Simulation summary

At the r2SCAN level, cuprite Cu2O (under 4 GPa) shows a lattice constant a of 4.217 Å, a density of 6.339 g/cm³, a mean distance to the nearest neighbour of 1.826 Å, a shortest distance from Cu to its first shell of neighbours of 1.826 Å, a longest distance from Cu to its first shell of neighbours of 1.826 Å and a change in volume of -2.877 %. Experimentally, Cu2O (Pn-3m) at ambient pressure has a density of 6.1 g/cm³. Experimentally, Cu2O (cubic, Pn-3m) at ambient pressure has a = 4.26 Å.
According to PBE, CuZnS2 (copper zinc sulfide) (No. 115) (+1% (110) biaxial strain) has a lattice constant a of 3.726 Å, a lattice constant c of 5.497 Å, a density of 4.203 g/cm³, a mean distance to the nearest neighbour of 2.302 Å, a shortest distance from Cu to its first shell of neighbours of 2.289 Å and a longest distance from Cu to its first shell of neighbours of 2.289 Å.
According to HSE06@PBE, Mo3Se2Te6W (No. 156) (+2.4% (0001) biaxial strain) (remark: doubtful: the step to a band edge, which was taken from another method's bands, may not hold here) has a calculated band gap of 0.5 eV.
At the PBE level, SnGe2 (tin germanide) (No. 187) (-1% (0001) biaxial strain) shows a strain normal to the (0001) plane of 0.311 %.
At the rev-vdW-DF2 level, GeO4Sn3 (No. 4) (-1% (010) biaxial strain) shows a lattice constant a of 3.825 Å, a lattice constant b of 11.79 Å, a lattice constant c of 6.346 Å, a density of 5.716 g/cm³, a mean distance to the nearest neighbour of 2.046 Å and a shortest distance from Ge to its first shell of neighbours of 1.934 Å.
At the AM05 level, perovskite-type BInSc3 (under 12 GPa) shows a volume of 18 Å³/atom. As measured, BInSc3 (Pm-3m) at ambient pressure has a volume of 18.96 Å³/atom (diffraction).
At the PBE level, AlInGa4N6 (aluminum indium gallium nitride) (No. 8) shows a hole mass (harmonic mean over directions) of 0.432 m_e.
At the HSE06@PBE level, GeO6Si2 (No. 5) (sheared by +4.5% between the [010] and [100] axes) shows a calculated smallest direct gap of 6.787 eV.
According to PET-MAD-S 1.6 (machine-learned potential), Sn2SiGeO8 (Immm) (-2.25% biaxial strain in the (001) plane) has a volume of 10 Å³/atom.
At the PBE0 level, Al2NP (No. 160) shows a calculated band gap of 0.9 eV.
According to PBE, HgPbO3 (R32) has an energy of formation of -0.6 eV/atom.
At the PBE level, LiLaP2O7 (I-4m2) shows a calculated band gap of 0.0 eV.
According to LDA, the Pd-Ni-Cu-Ag compound PdNiCuAg (No. 8) (remark: doubtful: it includes the strain energy of another functional's geometry) has an energy of formation of 0.2 eV/atom.
At the PBE level, KRu4O8 (potassium ruthenium oxide) (No. 87) (ε_[001] = +0.5%, uniaxial) shows a volume of 12 Å³/atom. In the lab, unstrained KRu4O8 (I4/m) shows a volume of 11.72 Å³/atom (diffraction).
At the PBE level, the Pt-Ni-Cu-Al compound PtNiCu2Al4 (No. 47) (+1% (001) biaxial strain) shows a calculated band gap of 0.0 eV.
At the r2SCAN+D3(BJ) level, ZrNCl (R-3m) shows a volume of 17 Å³/atom. Measurements on ZrNCl (R-3m) find a volume of 17.29 Å³/atom (diffraction).